Computed values

cuprous aluminate (CuAlO₂) (Cmcm) was studied in PBEsol (remark: doubtful: two programs disagree under PBEsol), where its reciprocal of the direction-averaged inverse hole effective mass equals 4.763 mₑ. In the lab, CuAlO2 (delafossite 3R, R-3m) shows a hole mass of 0.6 m_e (single crystal, in the basal plane, 300 K, ARPES). Within LDA, Ag2In2GeO6 (C2/m) is found to have a reciprocal of the direction-averaged inverse hole effective mass of 1.833 mₑ. Al₅P₄Sb (Cm) was studied in EV93, where its reciprocal of the direction-averaged inverse hole effective mass equals 0.367 mₑ. Bi₆O₈ICl (I4/mmm) was studied in mBJ (remark: doubtful: the result may owe much to the strain of another method's geometry), where its reciprocal of the direction-averaged inverse hole effective mass equals 2.540 mₑ. Within r2SCAN, In₂Al₃P₅ (indium aluminum phosphide) (R3m) is found to have a reciprocal of the direction-averaged inverse hole effective mass of 0.342 mₑ. A sheet of In₂SSe₂ (C2/m) (2-layer stack) was studied in rVV10, where its reciprocal of the direction-averaged inverse hole effective mass equals 1.754 mₑ. Within mTASK, MgHgZnS3 (Imm2) is found to have a reciprocal of the direction-averaged inverse hole effective mass of 0.610 mₑ. In₂GeTe₆ (C2/c) was studied in PBEsol, where its reciprocal of the direction-averaged inverse hole effective mass equals 0.781 mₑ, its Hill-averaged shear modulus GH equals 7.75 GPa, its Young's modulus (Voigt–Reuss–Hill average) equals 19.77 GPa, its isotropic Poisson ratio (VRH) equals 0.275 and its longitudinal sound speed in the polycrystalline material equals 2.191 km s⁻¹. Ga2SiSe (I-42d) was studied in r2SCAN+rVV10, where its reciprocal of the direction-averaged inverse hole effective mass equals 0.208 mₑ. Mg₄Pb₄Te₃SSe₄ (P1) was studied in r2SCAN, where its reciprocal of the direction-averaged inverse hole effective mass equals 0.457 mₑ and its enthalpy of mixing ΔH_mix from the C2/m end members MgPbSSe and MgPbTeSe equals 7.196 meV atom⁻¹. Within vdW-DF2, LiAuBr2 (R-3m) is found to have a reciprocal of the direction-averaged inverse hole effective mass of 1.241 mₑ. Sr₄Zn₃HgO₈ (strontium zinc mercury oxide) (R-3m) was studied in r2SCAN, where its reciprocal of the direction-averaged inverse hole effective mass equals 1.354 mₑ and its enthalpy of mixing ΔH_mix from the R-3m end members SrZnO₂ and SrHgO₂ equals 7.159 meV atom⁻¹. Within OFR2, Ag₂Al₂STe₃ (C2) is found to have a reciprocal of the direction-averaged inverse hole effective mass of 0.325 mₑ. Within r2SCAN+D4, AsSeCl (P6₃mc) is found to have a reciprocal of the direction-averaged inverse hole effective mass of 0.853 mₑ. Cd3HgS4 (Amm2) was studied in PBEsol, where its reciprocal of the direction-averaged inverse hole effective mass equals 0.177 mₑ, its Hill-averaged shear modulus GH equals 17.00 GPa, its Young's modulus (Voigt–Reuss–Hill average) equals 46.69 GPa, its isotropic Poisson ratio (VRH) equals 0.373, its longitudinal sound speed in the polycrystalline material equals 3.897 km s⁻¹ and its transverse sound velocity vt of the polycrystalline aggregate equals 1.753 km s⁻¹. Within LDA, Al₅P₃As₂ (C2) is found to have a reciprocal of the direction-averaged inverse hole effective mass of 0.298 mₑ.